Calculated properties

[LDA] MoSeTe (R3m), +2.4% equibiaxial strain in (0001), other strain components zero (remark: without LO-TO splitting): highest-frequency Γ mode without LO–TO splitting = 313 cm-1
[PBE] PbSe, 2D slab (remark: without LO-TO splitting): highest-frequency Γ mode without LO–TO splitting = 187 cm-1
[SevenNet-0 (machine-learned potential)] RuIrGeSi (P4mm) (remark: doubtful: it relaxed to a cell whose proportions differ from the given one's by over 8%; without LO-TO splitting): highest-frequency Γ mode without LO–TO splitting = 390 cm-1
[SevenNet-0 (machine-learned potential)] LuMn2AlAs (I4mm) (remark: without LO-TO splitting): highest-frequency Γ mode without LO–TO splitting = 359 cm-1
[PBEsol] rock-salt NaBr (Fm-3m), -1.2% biaxial strain in the (001) plane (remark: without LO-TO splitting): highest-frequency Γ mode without LO–TO splitting = 150 cm-1; vs experimental value: NaBr (Fm-3m): highest zone-centre phonon = 135 cm⁻¹ (film, far-infrared transmission)
[PBE] SnHfSr2O6 (I4/m) (remark: without LO-TO splitting): highest-frequency Γ mode without LO–TO splitting = 766 cm-1
[PET-OMat-S (machine-learned potential)] 2H-AlN, biaxial ε∥ = +1.6%, (11-20) plane (remark: without LO-TO splitting): highest-frequency Γ mode without LO–TO splitting = 689 cm-1; vs experimental value: AlN (F-43m): highest zone-centre phonon = 646 cm⁻¹ (film, infrared spectroscopic ellipsometry)
[PBEsol] TiO2 (P3221), on the lattice of GeO2 (remark: without LO-TO splitting): highest-frequency Γ mode without LO–TO splitting = 890 cm-1; vs experimental value: unstrained TiO2 (rutile, P42/mnm): highest zone-centre phonon = 826 cm⁻¹ (Raman-active B2g mode)
[SevenNet-0 (machine-learned potential)] TiZrCa2O6 (P4mm) (remark: without LO-TO splitting): highest-frequency Γ mode without LO–TO splitting = 783 cm-1
[r2SCAN+rVV10] TiSnS4 (P2/m), on the lattice of HfSnS4 (remark: without LO-TO splitting): highest-frequency Γ mode without LO–TO splitting = 335 cm-1
[PET-MAD-S 1.6 (machine-learned potential)] Hf3NbSe8 (C2/m) (remark: without LO-TO splitting): highest-frequency Γ mode without LO–TO splitting = 253 cm-1
[PET-MAD-S 1.6 (machine-learned potential)] Ga4PAsSb2 (P3m1) (remark: without LO-TO splitting): highest-frequency Γ mode without LO–TO splitting = 352 cm-1
[GFN1-xTB (tight binding)] wurtzite InAs (P63mc) (remark: without LO-TO splitting): highest-frequency Γ mode without LO–TO splitting = 232 cm-1; vs experimental value: InAs (P63mc): highest zone-centre phonon = 217.2 cm⁻¹ (nanostructure, 78 K, Raman scattering)
[PET-OMAD-S (machine-learned potential)] TiPt6Si2 (P-62m) (remark: without LO-TO splitting): highest-frequency Γ mode without LO–TO splitting = 346 cm-1
[PET-MAD-S 1.6 (machine-learned potential)] HfZrC2 (R-3m), +2% biaxial strain in the (0001) plane, other dimensions held (remark: without LO-TO splitting): highest-frequency Γ mode without LO–TO splitting = 638 cm-1
[CHGNet 0.3.0 (machine-learned potential)] ZnS (P63/mmc) (remark: without LO-TO splitting): highest-frequency Γ mode without LO–TO splitting = 242 cm-1; vs experimental value: ZnS (F-43m): highest zone-centre phonon = 276.9 cm⁻¹ (inelastic neutron scattering at room temperature)